Simulation summary

formula  symmetry  system  theory  remark  result  experiment
HfTaNi4Si4  Cmmm, no. 65  P = 10 GPa  HSE06  -  V/N 12.4 A^3/atom  -
Mg5SeTe4  I-4m2  -3% biaxial strain in the (001) plane, other dimensions held  r2SCAN  -  εs 6.9  -
SrMg2Hf2O7  I4/mmm, no. 139  -  HSE06+BSE  -  binding energy of the first direct exciton 0.652 eV; lowest optically allowed excitonic transition energy 5.242 eV; 589 nm refractive index with excitonic contributions included 1.962  -
SrPdSi3  I4mm, no. 107  -  HSE06  -  bulk modulus 94 GPa  -
KAuBr2  P6_3/mmc, no. 194  -  HISS+SOC  -  elastic stiffness constant C13 8.66 GPa; elastic stiffness constant C33 22.19 GPa; elastic stiffness constant C44 0.74 GPa; Voigt-Reuss-Hill Poisson ratio ν_VRH 0.417  -
In2AlGaB2Sb6  P1, no. 1  -  LDA  -  calculated band gap Eg 0.00 eV  -
Al5P3As2  Cm  at 2 GPa  r2SCAN  -  lowest optical phonon frequency at Γ (imaginary shown as negative) 92.89 cm-1; direction-averaged optical dielectric constant 7.640; directionally averaged long-wavelength refractive index 2.764  -
Nb2Ni4Al3Ge3  I4/mmm, no. 139  P = 20 GPa  MACE-MPA-0 (machine-learned potential)  without LO-TO splitting  highest phonon wavenumber at q = 0 (without LO–TO splitting) 377 cm-1  -
LiVF6  C2/m, no. 12  -1.2% uniaxial deformation along [001]  PBEsol  -  εs 8.0  -
VNi2Sn  Fm-3m, no. 225  lattice parameters set to NbNi2Sn values  LDA  -  density of states within about 0.2 eV of the Fermi energy 1.264 states/eV per atom; Fermi-surface average of vF 1.869 10⁵ m/s; near-EF spin polarization 46.33 %; maximum local spin moment 0.546 μB  -
MgMoN2  P6_3/mmc, no. 194  +4.5% [0001]/[11-20] shear strain  PBE0-1/3  -  calculated lowest direct band-gap energy E_dir 3.471 eV  -
Ti3Ge  Pm-3n, no. 223  -  PBEsol  -  Voigt-Reuss-Hill Poisson ratio ν_VRH 0.309; isotropic aggregate VP 6.072 km s⁻¹; shear sound speed (polycrystalline) 3.191 km s⁻¹; θD from the mean sound velocity 426.4 K  -
γ-copper monobromide  -  -  HSEsol  without LO-TO splitting  highest phonon wavenumber at q = 0 (without LO–TO splitting) 144 cm-1  highest zone-centre phonon = 135 cm⁻¹ (77 K, inelastic neutron scattering)
Cd2HgSe3  Cc  +1.5% biaxial strain in the (001) plane, other dimensions held  r2SCAN  -  lowest optical phonon frequency at Γ (imaginary shown as negative) 25.59 cm-1  -
TiVC2  R-3m  -  HSE06  -  V/N 9.3 A^3/atom  -
diiron silicide (Fe2Si)  P-3m1, no. 164  (0001) in-plane biaxial strain of +1%  HSE06  doubtful: the cells may be in different spin or electronic states, so their differences needn't come from the stated change  lowest optical phonon frequency at Γ (imaginary shown as negative) 124.8 cm-1  -